1. SnGeSi<sub>2</sub>O<sub>8</sub> [No. 1], -0.75% uniaxial strain along [001]: PET-OMAD-S (machine-learned potential) volume per atom 17.7 Å³ per atom
2. oldhamite (CaS), at 1.5 GPa: HSE06@PBE calculated bandgap energy 3.54 eV; vs observed: CaS (Fm-3m) at ambient pressure: band gap = 4.41 eV
3. Cs<sub>2</sub>LiGaCl<sub>6</sub> [No. 123]: PET-OMat-S (machine-learned potential) lowest q = 0 optical phonon frequency ν<sub>opt</sub> (minus sign if imaginary) -158.8 1/cm
4. PbSnBr<sub>6</sub> [No. 149]: LDA volume per atom 33.0 Å³ per atom
5. MgTiO<sub>3</sub> [No. 12], +3% biaxial strain in the (001) plane: MACE-MPA-0+D3(BJ) (machine-learned potential) lowest q = 0 optical phonon frequency ν<sub>opt</sub> (minus sign if imaginary) 66.41 1/cm
6. La<sub>2</sub>TaSbO<sub>8</sub> [No. 8]: PET-OMAD-S+D3(BJ) (machine-learned potential) volume per atom 13.8 Å³ per atom
7. PdSeS [No. 14], -1% uniaxial strain along [001]: rVV10 calculated bandgap energy 0.00 eV; vs observed: unstrained PdSeS (PdS2 type): band gap = 0.65 eV
8. ordered Mg<sub>0.4</sub>Hg<sub>0.6</sub>Te [No. 44]: PBEsol m<sub>e</sub>* 0.04 m_e
9. ZnFeSe<sub>2</sub> [No. 115], on the lattice of MnFeSe2: PBE D(E) averaged from about 0.2 eV below to about 0.2 eV above E<sub>F</sub> 0.725 states/eV per atom, average v<sub>F</sub> 2.492 10⁵ m/s, spin polarisation of the electronic states near the Fermi level -47.98 %, largest atomic spin magnetic moment 2.352 μ_B
10. Zn<sub>2</sub>As<sub>2</sub>O<sub>7</sub> [No. 12], on the lattice of Zn2V2O7: PBE m<sub>e</sub>* 0.28 m_e
11. KAlZr<sub>2</sub>O<sub>6</sub> [No. 225]: PBEsol heat of formation -2.32 eV atom⁻¹
12. GaInBN<sub>3</sub> [No. 156]: MACE-MPA-0 (machine-learned potential) volume per atom 10.9 Å³ per atom
13. YNbO<sub>4</sub> [No. 115]: PBEsol (remark: doubtful) m<sub>e</sub>* 0.61 m_e
14. GaAl<sub>3</sub>AsSb<sub>3</sub> [No. 8], -2% biaxial strain in the (100) plane: GLLB-SC harmonic average of the effective mass of holes over crystal directions 0.198 m_e
15. MgZn<sub>2</sub>O<sub>3</sub> [No. 8], Cm order with 44% unlike pairs: PBEsol volume per atom 11.8 Å³ per atom
16. ε-InSe: PBE+D3(BJ) unit cell dimension a 4.036 Å, unit-cell parameter c 16.61 Å, volumetric mass density 5.491 g/cm3, mean nearest-neighbour distance 2.661 Å; vs observed: a = 4.005, c = 16.64 Å (X-ray diffraction); InSe (phase not stated): density = 5.55 g/cm³